We ran r²SCAN on SrLaMnSbO6 (Pc) and found that its ΔEf is -2.64 eV/atom.

When HgInPSe (#160) is calculated with r²SCAN, the ΔEf is -0.33 eV/atom.

When ytterbium(II) bromide (#58) is calculated with r²SCAN, the ΔEf is -2.18 eV/atom.

We ran r²SCAN+U on Cr5(PO4)4 (P-1) and found that its ΔEf is -2.35 eV/atom.

We ran HSE06+D3 on CdZnGe2As4 (#82) and found that its ΔEf is -0.13 eV/atom.

We ran r²SCAN on Zr3Ti3N (#227) and found that its ΔEf is -0.53 eV/atom.

We ran r²SCAN on yttrium pyrogermanate (#11) and found that its ΔEf is -2.81 eV/atom.

We ran r²SCAN on Ba3MoO6 (#225) and found that its ΔEf is -2.71 eV/atom.

When Mg2Pd5Al (#55) is calculated with r²SCAN, the ΔEf is -0.77 eV/atom.

We ran r²SCAN+rVV10 on K3GdI6 (P21/c) and found that its ΔEf is -1.66 eV/atom.

When Zn2GeTe4 (I-42m) is calculated with r²SCAN, the ΔEf is -0.33 eV/atom.

When anti-ThCr2Si2-type La2BiO2 is calculated with GGA-PBEsol, the ΔEf is -2.72 eV/atom.

We ran r²SCAN on CoPdAs4 (P2/m) and found that its ΔEf is -0.30 eV/atom.

When SnTaO3 (#5) is calculated with r²SCAN, the ΔEf is -2.36 eV/atom.

When Sc4TiN5 (#12) is calculated with r²SCAN, the ΔEf is -2.14 eV/atom.

We ran HSE06+D3 on kesterite Ag2ZnSiS4 and found that its ΔEf is -0.61 eV/atom.

We ran r²SCAN+rVV10 on DyICl2 (#12) and found that its ΔEf is -2.32 eV/atom.

We ran r²SCAN on Ga2Ti2O7 (#14) and found that its ΔEf is -2.67 eV/atom.

We ran r²SCAN+rVV10 on InSbTe (#62) and found that its ΔEf is -0.30 eV/atom.

We ran r²SCAN on TaNb2VTe8 (P-3m1) and found that its ΔEf is -0.46 eV/atom.

We ran r²SCAN+rVV10 on Sc3Zn2Al (Cmmm) and found that its ΔEf is -0.43 eV/atom.

When Li2(OH)I (Pnma) is calculated with r²SCAN+rVV10, the ΔEf is -1.56 eV/atom.

When Ag2GaAlSe4 (I-4) is calculated with r²SCAN, the ΔEf is -0.64 eV/atom.

We ran r²SCAN on SrCeO3 (R3c) and found that its ΔEf is -3.41 eV/atom. When SrCeO3 (Pnma) is measured, the formation enthalpy is -1687 kJ/mol (298.15 K, solution calorimetry in HCl + KI).

We ran HSE on Ba3Al3NbSi2O14 (#150) and found that its ΔEf is -3.12 eV/atom.

We ran r²SCAN+rVV10 on dicalcium aluminate (#46) and found that its ΔEf is -3.36 eV/atom. As measured, Ca2Al2O5 (phase not stated) has a formation enthalpy of -707 kcal/mol (298 K).

When Sc3InO (#221) is calculated with r²SCAN+rVV10, the ΔEf is -1.65 eV/atom.

When Ca2Pd3Ge (#166) is calculated with r²SCAN, the ΔEf is -0.81 eV/atom.

We ran r²SCAN on Y7Ni2Te2 (#44) and found that its ΔEf is -0.74 eV/atom.

When Ti3Se2S4 (P3m1) is calculated with r²SCAN+D4, the ΔEf is -1.45 eV/atom.

We ran r²SCAN+U on GdCuW2O8 (#2) and found that its ΔEf is -2.38 eV/atom.

When Cu2Al2Te3Se (#5) is calculated with HSE, the ΔEf is -0.58 eV/atom.